Computed values

formula & symmetry & case & functional & result & experiment \\
\hline
FeAl & P4/mmm & double counting: fixed, kelvin: 600 & r²SCAN+DMFT at 600 K with a fixed double counting, paramagnetic & band gap of the paramagnetic state from DMFT 0.0 eV & FeAl (Pm-3m): band gap = 0 eV (metallic, no gap) \\
Ba4MnO6 & I4/mmm & double counting: following, kelvin: 600 & r²SCAN+DMFT at 600 K, paramagnetic & band gap of the paramagnetic state from DMFT 1.5 eV; largest PM-state long-lived site magnetic moment along one axis calculated with DMFT 2.92 μB; maximum root-mean-square z component of the instantaneous local moment in DMFT 3.12 μB & - \\
V3(PO4)2 & P21/c & double counting: following, kelvin: 600 & r²SCAN+DMFT at 600 K, paramagnetic & band gap of the paramagnetic state from DMFT 4.1 eV; largest PM-state long-lived site magnetic moment along one axis calculated with DMFT 2.95 μB; maximum root-mean-square z component of the instantaneous local moment in DMFT 3.01 μB & - \\
rhombohedral perovskite LaNiO$_{3}$ & - & double counting: following, kelvin: 600 & r²SCAN+DMFT at 600 K, paramagnetic & band gap of the paramagnetic state from DMFT 0.0 eV & LaNiO3 (R-3c): band gap = 0 eV (a metal, no gap) \\
CsIr$_{3}$O$_{6}$ & Cmcm & double counting: following, kelvin: 600 & r²SCAN+DMFT at 600 K, paramagnetic & band gap of the paramagnetic state from DMFT 0.0 eV; γ$_{DMFT}$ per f.u. 15.7 mJ/(mol K²) & - \\
tetragonal SrNbO$_{3}$ & - & double counting: following, kelvin: 600 & r²SCAN+DMFT at 600 K, paramagnetic & band gap of the paramagnetic state from DMFT 0.0 eV; mass renormalisation factor within DMFT 1.24 & - \\
CuHfF$_{7}$ & P2$_{1}$ & double counting: following, kelvin: 600 & r²SCAN+DMFT at 600 K with no U on the anions, paramagnetic & band gap of the paramagnetic state from DMFT 2.2 eV; largest PM-state long-lived site magnetic moment along one axis calculated with DMFT 1.54 μB; maximum root-mean-square z component of the instantaneous local moment in DMFT 1.64 μB & - \\
Ti$_{4}$Co$_{7}$Si$_{4}$ & P$\bar{4}$3m & double counting: fixed, kelvin: 600 & r²SCAN+DMFT at 600 K with a fixed double counting, paramagnetic & band gap of the paramagnetic state from DMFT 0.0 eV & - \\